DFT results

According to LDA, ZrAs2 (Pnma) (remark: doubtful: it includes the strain energy of another functional's geometry) has a ΔE_f of -0.94 eV/atom.
At the PBE level, Hf₂TiWSi₈ (C222) shows a density of electronic states g(E) within roughly 0.4 eV on either side of the Fermi level of 0.311 states/eV per atom.
Experiment gives AgAlTe2 (I-42d) a volume of 29.31 Å³/atom (diffraction). At the r²SCAN level, AgAlTe₂ (Fdd2) shows a mean atomic volume of 30.7 Å^3/atom.
At the PBE level, a neutral Te vacancy in a sheet of SiTe2 (36-atom cell, Te-rich) (remark: doubtful) shows a formation energy E_f of 0.22 eV.
At the PBE+D3(BJ) level, Nb₂SeS₃Br₄ (Cm) (remark: doubtful) shows an ε(0) of 7.3.
At the PBEsol level, Rb4Au7Sn2 (R-3m) shows a density of electronic states g(E) within roughly 0.4 eV on either side of the Fermi level of 0.253 states/eV per atom.
According to PBE+D3(BJ), the Hg_Ga defect (next to 1 Ga and 3 Se) in InGa₃Te₂Se₂ (P3m1) (sublattice concentration 1/12) (remark: doubtful: the moment doesn't fit the electron count, so bands are partly filled on this k-mesh) has a total spin magnetic moment of the cell of 0.550 μB and a maximum local spin moment of 0.023 μB.
According to PBE, HfZrTi2O8 (P2) has a ΔE_mix vs. P2/c ZrTiO₄ and P2/c HfTiO₄ of 0.395 meV/atom.
According to PBE+D3(BJ), an atomically thin sheet of ordered In₀.₅Ga₀.₅Se (Cm) (2 layers thick) has an average nearest-neighbor distance of 2.537 angstrom, an out-of-plane distance between the outermost atoms of 13.48 angstrom and an average interlayer distance d of 8.181 angstrom.
According to revTPSS, the neutral V_Li defect (site 2 of 2) in Li₃Sb (Pm3̄m) (supercell of 32 atoms) has a density of electronic states g(E) within roughly 0.4 eV on either side of the Fermi level of 0.402 states/eV per atom.
At the PBE level, the (112̄0) face of Al₂NP (R3m) (slab thickness = 10.3 Å) (remark: doubtful: it includes the strain energy of another functional's geometry) shows a specific surface energy of 0.29 J/m2.
At the PBEsol level, the (0 0 1) face of tetragonal LaC₂ (slab thickness = 13.1 Å) shows a density of electronic states g(E) within roughly 0.2 eV on either side of the Fermi level of 0.328 states/eV per atom.
At the PBE level, a neutral O vacancy (next to 2 Si) in TiSiO4 (P-6m2) (36-atom cell) shows an avg. 1NN radial relaxation around the defect (+ outward, − inward) of -0.362 angstrom and a largest displacement of a host atom of 0.362 angstrom.
At the r²SCAN level, As substituting for O (site 3 of 6) in Ta3NbO10 (Amm2) (1 in 20) shows a total spin magnetic moment of the cell of 1 μB and a maximum local spin moment of 0.388 μB.
According to PBE, the (1 1 0) face of L10 NiZn (slab thickness = 9.6 Å) has an average nearest-neighbor distance of 2.489 angstrom, a height difference between the highest and lowest nuclei in the film of 7.888 angstrom and a closest atom–atom distance of 2.440 angstrom.
At the HSE06 level, ordered Ge₀.₅Si₀.₅O₂ (P4̄2₁m) shows a calculated energy band gap of 4.88 eV.
At the PBE level, the (110) surface of HfFeSe (F-43m) (6.1 Å film) (remark: doubtful) shows a specific surface energy of 1.31 J/m2.
At the PBEsol level, the (1 1 0) face of CsCl-type CoSi (slab thickness = 11.7 Å) shows a magnetization M of 0.20 μB per atom.
At the PBE level, the C_N defect (site 5 of 6) in ordered Ga₀.₅Al₀.₅N (P3m1) (dopant: C, 5.56%) shows an a-axis lattice constant of 3.183 angstrom, a lattice parameter c of 15.47 angstrom, an average distance from the dopant site to its 4 nearest neighbors of 1.972 angstrom and a per-atom volume change ΔV/V_0 of 1.025 %.
According to LDA, YBi₃Se₄ (Pm3̄m) (remark: doubtful: it includes the strain energy of another functional's geometry) has a ΔE_mix vs. Fm3̄m BiSe and Fm3̄m YSe of 89.64 meV/atom.
At the PBEsol level, the (0 1 0) face of BeZn₂S₂Se (Imm2) (slab thickness = 11.1 Å) shows a conduction band minimum below the vacuum level of 3.23 eV.
At the PBE level, the (1 0 0) face of LuNi₂B₂C (I4/mmm) (slab thickness = 3.5 Å) shows a density of electronic states g(E) within roughly 0.2 eV on either side of the Fermi level of 0.528 states/eV per atom.
At the PBE0@PBE level, the (0 1 0) face of M'-YTaO₄ (P2/c) (slab thickness = 5.5 Å) shows a conduction band minimum below the vacuum level of 1.95 eV.
According to LDA, a neutral Te vacancy (site 1 of 7) in Mo4SeTe7 (P3m1) (36-atom cell, from the pure elements) (remark: doubtful: it includes the strain energy of another functional's geometry) has a formation energy E_f of 2.85 eV.
At the rVV10 level, ordered GeS₀.₅Se₀.₅ (P2₁/m) (remark: without LO-TO splitting) shows an ω_max(Γ) of 289 cm^-1.
At the LDA level, a slab cut parallel to the (001) plane of NiH (thickness of about 9 Å, with substitution of the outermost Ni by Li) shows an E_vac − E_F of 3.16 eV.
According to PBE, SnGe₃HfSiN₈ (Pm) has a theoretical density of 5.666 g/cm^3, an average nearest-neighbor distance of 1.862 angstrom, an a-axis lattice constant of 8.168 angstrom, a cell length b of 3.192 angstrom, a lattice parameter c of 8.410 angstrom and a ∠(a, c) of the conventional cell of 118.9 deg.
According to LDA, the (112̄0) face of Cd₂Zn₃S₄Se (R3m) (slab thickness = 4.0 Å) has a calculated energy band gap of 2.62 eV.
According to SevenNet-0 (machine-learned potential), the (001) surface of Y2HfO5 (Cmcm) (10.9 Å film) has a specific surface energy of 1.19 J/m2.
At the r2SCAN+D3(BJ) level, Br substituting for Te (next to 3 Hf) in Hf2TiSe4Te2 (P3m1) (25% Br) shows an a-axis lattice constant of 3.719 angstrom, a lattice parameter c of 19.04 angstrom, an average distance from the dopant site to its 3 nearest neighbors of 2.764 angstrom and a per-atom volume change ΔV/V_0 of -2.163 %.
At the LDA level, GeSi₃C₃Sn (P3m1) shows a density of electronic states g(E) within roughly 0.4 eV on either side of the Fermi level of 0.147 states/eV per atom.
According to LDA, the neutral V_N defect in a sheet of BN (supercell of 32 atoms) has a total spin magnetic moment of the cell of 1 μB and a maximum local spin moment of 0.272 μB.